First-principles data

crystal  space group  system  functional  remark  result  measured
ScIrAu2  No. 123  Ti atom occupying a Sc lattice site (TiSc), 1 out of 8  r²SCAN  -  lattice constant a 3.981 Å; lattice constant c 4.174 Å; mean distance from the doped site to its 12 nearest neighbours 2.827 Å; change in volume per atom -0.378 %  -
KLiNb2O6  R3  -  HSE06  doubtful  energy of formation -2.64 eV/atom  -
Ta2CoAl3  No. 194  -  r²SCAN  -  lattice constant a 5.070 Å; lattice constant c 7.819 Å  -
BiSb5Se4S2Te3  P1  -  rev-vdW-DF2  -  mean electron mass 0.13 m_e  -
HfTiGe  No. 139  -  PBEsol  -  density of states within about 0.2 eV of the Fermi level 0.863 states/eV per atom; shear modulus (Hill average) 70.11 GPa; Young's modulus (Hill average) 180.5 GPa; elastic constant C11 186.1 GPa; elastic constant C12 135.4 GPa; elastic constant C13 84.50 GPa  -
Hf3ZrNb2N6  No. 187  neutral Hf-on-Zr antisite (HfZr), supercell of 48 atoms  BEEF-vdW  -  density of states within about 0.4 eV of the Fermi level 0.342 states/eV per atom  -
CrAl12  No. 204  -  WC  -  density of states within about 0.4 eV of the Fermi level 0.396 states/eV per atom  -
CrIrNi  P21/m  (010) surface, 10.4 Å film  r²SCAN  -  theoretical band gap 0.00 eV  -
Ca4ZnCdSi2  P4/mmm  -  PBEsol  -  volume 23.4 Å³/atom  -
La2TaNbO8  No. 5  neutral Ar interstitial defect (Ar_{i}), supercell of 24 atoms  AM05  -  theoretical widest gap near the Fermi level 3.363 eV; theoretical gap between filled and empty levels 3.363 eV  -
Mg6InGa5  No. 12  (010) facet, thickness t = 12.9 Å  r2SCAN+D3(BJ)  doubtful  density of states within about 0.2 eV of the Fermi level 0.355 states/eV per atom  -
YScAs  No. 129  (100) facet, thickness t = 12.2 Å  PBEsol  -  surface energy 1.33 J/m2  -
Zr4GaSnC2  No. 187  -  r2SCAN+SOC  -  density of states within about 0.4 eV of the Fermi level 0.304 states/eV per atom  -
CaCo2BP  No. 107  Mn atom occupying a Co lattice site (MnCo), 1 out of 10  optB88-vdW  doubtful: it includes the strain energy of another functional's geometry  substitution energy 0.28 eV  -
MgCd7SSe7  No. 156  Zn atom occupying a Cd lattice site (ZnCd) (site 6 of 7), 1 out of 21  r²SCAN  -  substitution energy -0.11 eV  -
TiRu2Ge  -  (110)-oriented slab, approximately 8 Å thick  WC  -  work function 4.26 eV  -
Ti4RhAl3  No. 1  -  r²SCAN  -  density of states within about 0.4 eV of the Fermi level 0.812 states/eV per atom  -
KEuPdO3  No. 12  (100) facet, thickness t = 18.9 Å  HSE06  -  net moment 1.00 μB/atom  -
spinel GeCu2O4  No. 141  P atom occupying an O lattice site (PO), 1 out of 16  BEEF-vdW  doubtful  net spin moment of the cell 0.287 μB; largest spin moment on one atom 0.544 μB  -
HfTi2VSe8  -  I atom occupying a Se lattice site (I_{Se}) (next to 1 Hf and 2 Ti) in a sheet, 1 out of 16  r²SCAN  doubtful: the k-mesh, or the interpolation on it, may be too coarse  work function 5.75 eV  -
Ag3Cu4  No. 69  -  r²SCAN  -  volume 14.0 Å³/atom  -
Cu2RuPtZn  C2  -  r²SCAN  -  density of states within about 0.4 eV of the Fermi level 0.826 states/eV per atom; energy of mixing from Cu3PtZn and Ru3PtZn in the C2/c structure 134.5 meV/atom  -
Au3Ag3Al2  No. 189  (10-10) facet, thickness t = 18.8 Å  HSE06  -  theoretical band gap 0.00 eV  -
chalcopyrite MgSiAs2  I-42d  -  HSE06  -  theoretical widest gap near the Fermi level 1.832 eV; theoretical gap between filled and empty levels 1.832 eV  band gap 1.83 eV
ScNi5  No. 65  -  MACE-MPA-0 (machine-learned potential)  -  volume 12.9 Å³/atom  ScNi5 (P6/mmm): volume 12.34 Å³/atom (diffraction)
Co8Ni2Pt  No. 12  -  PBEsol  -  density of states within about 0.4 eV of the Fermi level 1.105 states/eV per atom; spin polarisation near the Fermi level -60.89 %; largest spin moment on one atom 1.714 μB; energy of mixing from Co8Ni3 and Co8Pt3 in the C2/m structure 6.653 meV/atom  -
Sr2CaAs2O8  No. 166  -  r²SCAN  -  elastic constant C33 226.6 GPa; elastic constant C44 33.27 GPa; Poisson's ratio (Hill average) 0.303; longitudinal speed of sound in a polycrystal 5.803 km/s; transverse speed of sound in a polycrystal 3.083 km/s; elastic Debye temperature 429.2 K  -
Au7In6Sn2  R3  Ge substituting for In (11-fold site), 1 in 12  LDA  -  density of states within about 0.4 eV of the Fermi level 0.385 states/eV per atom  -
copper aluminum ditelluride  No. 122  P atom occupying a Cu lattice site (PCu), 1 out of 8  PBEsol  -  substitution energy 2.26 eV  -
B20 PtAl  No. 198  Ru atom occupying an Al lattice site (RuAl), 1 out of 16  HSE06  -  density of states within about 0.4 eV of the Fermi level 0.266 states/eV per atom  -
TiCoCu2  Fmmm  -  EAM (force field)  doubtful: it relaxed to a cell whose proportions differ from the given one's by over 8%  elastic constant C44 58.64 GPa; Poisson's ratio (Hill average) 0.391; longitudinal speed of sound in a polycrystal 4.352 km/s; transverse speed of sound in a polycrystal 1.845 km/s; elastic Debye temperature 264.6 K  -
Sc3AgIn2  No. 164  (10-10) facet, thickness t = 4.3 Å  HSE06  -  density of states within about 0.2 eV of the Fermi level 0.789 states/eV per atom  -